Q: What does r2SCAN give for Ba2SbAsO7 (Imma, no. 74)?
A: The atomic volume is 13.9 Å³ per atom.

Q: What does PBEsol give for Sr3TiAl2O9 (P-3m1, no. 164) (under biaxial strain of -1% in the (0001) plane)?
A: The atomic volume is 11.0 Å³ per atom.

Q: What does LDA give for Cu2ZnSnSe3S (Cm, no. 8)?
A: The atomic volume is 21.8 Å³ per atom.

Q: What does HSE06 give for TaRhNiAu (I-4m2, no. 119)?
A: The atomic volume is 14.5 Å³ per atom.

Q: What does HSE06 give for LiO (P42/mnm, no. 136) (under uniaxial strain of +0.8% in the [100] direction)?
A: The atomic volume is 9.7 Å³ per atom.
Experimentally, unstrained LiO (P63/mmc) has a volume of 8.37 Å³/atom (diffraction).

Q: What does rigid-ion Morse (force field) give for Mg5ZnO6 (P-3m1, no. 164) (under 10 GPa pressure)?
A: The atomic volume is 9.0 Å³ per atom.

Task: estimate the vdW-DF2 result for In2PBi (I-42d, no. 122).
Answer: atomic volume 35.6 Å³ per atom

Q: What does PBEsol give for SrLaSi4 (I-4m2)?
A: The atomic volume is 21.6 Å³ per atom.

Q: What does PBEsol give for InAl3P2SbAs (Amm2, no. 38)?
A: The atomic volume is 24.2 Å³ per atom.

Q: What does r²SCAN+rVV10 give for Au2In2Sb (P-3m1, no. 164)?
A: The atomic volume is 23.6 Å³ per atom.

Q: What does r²SCAN+rVV10 give for HfSn2SSe5 (P3m1, no. 156)?
A: The atomic volume is 25.4 Å³ per atom.

Task: estimate the r2SCAN result for Cd4S3Te (Pm, no. 6).
Answer: atomic volume 27.6 Å³ per atom

Task: estimate the SevenNet-l3i5+D3(BJ) (machine-learned potential) result for Ga4SnSb2Se (I-42m, no. 121).
Answer: atomic volume 27.5 Å³ per atom

Task: estimate the MACE-MPA-0 (machine-learned potential) result for HfCr5Ga2 (P-4m2, no. 115).
Answer: atomic volume 13.5 Å³ per atom

Task: estimate the MS0 result for AlGaSe5 (I-4) (at 1.5 GPa).
Answer: atomic volume 24.3 Å³ per atom

Task: estimate the MS1 result for beta-Si3N4 (P63/m, no. 176) (under uniaxial strain of -0.75% in the [11-20] direction).
Answer: atomic volume 10.4 Å³ per atom
In the lab, unstrained Si3N4 (P63/m) shows a volume of 10.39 Å³/atom (150 K, diffraction).

Q: What does PET-OMat-S (machine-learned potential) give for Hf4PbGeAs6 (I-42m, no. 121)?
A: The atomic volume is 20.1 Å³ per atom.

Q: What does HSE06 give for Ir8CoRu (P4/m, no. 83)?
A: The atomic volume is 13.6 Å³ per atom.

Q: What does PET-MAD-S 1.6 (machine-learned potential) give for B3NP2 (Imm2, no. 44)?
A: The atomic volume is 9.6 Å³ per atom.

Q: What does PBEsol+D3(BJ) give for N (P63/mmc, no. 194) (under 1 GPa pressure)?
A: The atomic volume is 17.4 Å³ per atom.

Task: estimate the r2SCAN result for In3BP2Sb2 (Cm, no. 8).
Answer: atomic volume 25.8 Å³ per atom

Task: estimate the PBEsol result for KB2NbO6 (R-3).
Answer: atomic volume 12.6 Å³ per atom

Q: What does r²SCAN+SOC give for Mg4AlSn (P4/mmm, no. 123)?
A: The atomic volume is 25.0 Å³ per atom.

Q: What does r2SCAN give for K3TaSeTe3 (R3m, no. 160)?
A: The atomic volume is 38.1 Å³ per atom.

Q: What does GFN1-xTB (tight binding) give for moissanite-6H (SiC) (under 2.5 GPa pressure)?
A: The atomic volume is 11.2 Å³ per atom.
Experiment gives SiC (6-layer polytype, P63mc) at ambient pressure a volume of 10.36 Å³/atom (diffraction).

Q: What does PET-MAD-S 1.6 (machine-learned potential) give for Pb2Zn3S3Te2 (R3m, no. 160)?
A: The atomic volume is 28.4 Å³ per atom.

Q: What does PBEsol give for NaAgGa2S4 (I-4, no. 82)?
A: The atomic volume is 21.9 Å³ per atom.

Task: estimate the PBEsol result for CuAgZnSiSTe3 (P1, no. 1) (under biaxial strain of +0.8% in the (001) plane).
Answer: atomic volume 25.2 Å³ per atom

Task: estimate the HISS result for RhPtCu4 (P4/mmm, no. 123).
Answer: atomic volume 12.7 Å³ per atom

Task: estimate the MACE-MPA-0 (machine-learned potential) result for Hg7Sn (Fm-3m, no. 225).
Answer: atomic volume 27.3 Å³ per atom

Task: estimate the PBEsol result for Nb4Ru3Al (P4/mmm, no. 123).
Answer: atomic volume 15.8 Å³ per atom

Task: estimate the PBEsol result for CsAlS2 (Ama2, no. 40).
Answer: atomic volume 33.4 Å³ per atom